At the DFT-LDA level, a (100)-oriented slab of CuPt$_2$Hf (~8 Å thick ({110} of the parent tetragonal lattice)) shows a density of states within about 0.2 eV of the Fermi level of 0.847 states/eV per atom.
According to r2SCAN meta-GGA, Cr substituting for Bi in Ba2BiTaO6 [C2/m] (1 in 4) has a net spin moment of the cell of 3 μB and a largest spin moment on one atom of 2.574 μB.
At the DFT-LDA level, substitutional arsenic on the antimony site in tetragonal CuAgSb [P4/nmm] (on 1 of 8 sublattice sites) shows a density of states within about 0.4 eV of the Fermi level of 0.318 states/eV per atom.
According to r2SCAN meta-GGA, a (10$\bar{1}$0)-oriented slab of BiMg$_5$ (~8 Å slab cut parallel to the {11-20} planes of the hexagonal parent structure) has a work function of 3.44 eV.
At the vdW-DF-cx level, a (110)-oriented slab of AlLaGe (approx. thickness 8 Å, Ga instead of the outermost Al) shows a work function of 3.33 eV.
At the r2SCAN meta-GGA level, Mo2Al [P-3m1] shows a density of states within about 0.2 eV of the Fermi level of 0.469 states/eV per atom and a mean Fermi velocity of 6.301 10⁵ m/s.
At the r2SCAN meta-GGA level, substitutional calcium on the strontium site (site 1 of 2) in tetragonal ordered Sr$_4$As$_{0.5}$P$_{2.5}$ [I$\bar{4}$] (6.25% Ca-doped) shows a lattice constant a of 9.276 Å, a lattice constant c of 9.247 Å, a mean distance from the doped site to its 9 nearest neighbours of 3.322 Å and a change in volume per atom of -0.946 %.
At the N12-SX level, a sheet of CuGeO3 shows an ionization potential of 8.07 eV.
At the r2SCAN meta-GGA level, tetragonal ordered Ba$_{0.5}$Ca$_{0.5}$Te$_2$ [P4/nbm] shows a mean electron effective mass of 0.43 electron masses.
At the DFT-LDA level, a neutral oxygen interstitial in tetragonal Zn$_3$Ir$_4$Si [I4/mmm] (simulation box of 32 atoms) shows a density of states within about 0.4 eV of the Fermi level of 0.347 states/eV per atom.
According to HSE06 hybrid DFT, monoclinic ZnBa$_2$O$_3$ [C2/c] has a lattice constant a of 5.891 Å, a lattice constant b of 11.37 Å, a lattice constant c of 12.54 Å, a density of 6.149 g/cm³, a mean distance to the nearest neighbour of 2.209 Å and a β of the conventional cell of 93.28 °. In the lab, ZnBa2O3 (C2/c) shows a = 5.833, b = 11.376, c = 12.585 Å (cell quoted from Z. Anorg. Allg. Chem. 612, on the paper's own axes).
At the HISS level, a (110)-oriented surface of triclinic ScSeS [P$\bar{1}$] (11.5-Å-thick slab) (remark: doubtful: it includes the strain energy of another functional's geometry) shows a surface energy of 0.62 J/m².
According to WC, substitutional iron on the vanadium site (site 1 of 3) in trigonal V$_3$Ta$_2$TiC$_3$ [P3m1] (on 1 of 12 sublattice sites) has a density of states within about 0.4 eV of the Fermi level of 0.633 states/eV per atom.
At the GGA-PBEsol level, tetragonal Tl$_2$MgSiSe$_4$ [I$\bar{4}$2m] shows an elastic constant C13 of 18.72 GPa, an elastic constant C33 of 80.08 GPa, an elastic constant C44 of 10.72 GPa, a Poisson's ratio (Hill average) of 0.317, a longitudinal speed of sound in a polycrystal of 2.783 km/s and a transverse speed of sound in a polycrystal of 1.440 km/s.
At the vdW-DF3-opt1 level, a (010)-oriented surface of orthorhombic Sc$_2$S$_3$ [Fddd] (7.7-Å-thick slab) shows an electron affinity of 4.53 eV.
According to HSE06 hybrid DFT, a neutral tungsten antisite on the zirconium site in hexagonal WZrN$_2$ [P$\bar{6}$m2] (32-site supercell, all Δμ = 0 relative to the elemental phases) (remark: doubtful: it includes the strain energy of another functional's geometry) has a formation energy of 3.51 eV.
At the GGA-PBEsol level, a (10$\bar{1}$1)-oriented surface of rhombohedral AlGa$_2$Ca$_4$ [R$\bar{3}$m] (4.4-Å-thick slab) shows a density of states within about 0.2 eV of the Fermi level of 1.192 states/eV per atom.
At the GGA-PBEsol level, a neutral zinc vacancy (site 1 of 2) in tetragonal BiZn$_3$Pd$_{12}$ [P4/mmm] (32-site supercell, all Δμ = 0 relative to the elemental phases) shows a formation energy of 2.63 eV.
According to GGA-PBEsol, a neutral carbon vacancy (site 1 of 8) in monoclinic TiSi$_7$C$_8$ [Cm] (32-site supercell, all Δμ = 0 relative to the elemental phases) has a formation energy of 3.85 eV.
According to N12, a (110)-oriented slab of Rh$_8$Ti (~11 Å thick ({100} of the parent cubic lattice)) has a work function of 4.56 eV.
According to HISS, a neutral lanthanum antisite on the calcium site in trigonal La$_2$CaTe$_3$ [P$\bar{3}$m1] (simulation box of 24 atoms) has a density of states within about 0.4 eV of the Fermi level of 0.429 states/eV per atom.
At the r2SCAN meta-GGA level, a (100)-oriented surface of tetragonal CoTi$_2$ [I4/mcm] (5.8-Å-thick slab) shows a mean distance to the nearest neighbour of 2.378 Å, a distance between the film's outermost nuclei of 4.491 Å and a shortest distance between two atoms of 2.308 Å.
According to HSE06 hybrid DFT, Zr5TiIr2 [P-4m2] has a density of states within about 0.4 eV of the Fermi level of 0.945 states/eV per atom.
At the WC level, a (001)-oriented surface of monoclinic Ti$_2$Zr$_2$C$_3$ [C2/m] (15.8-Å-thick slab) shows a work function of 2.68 eV.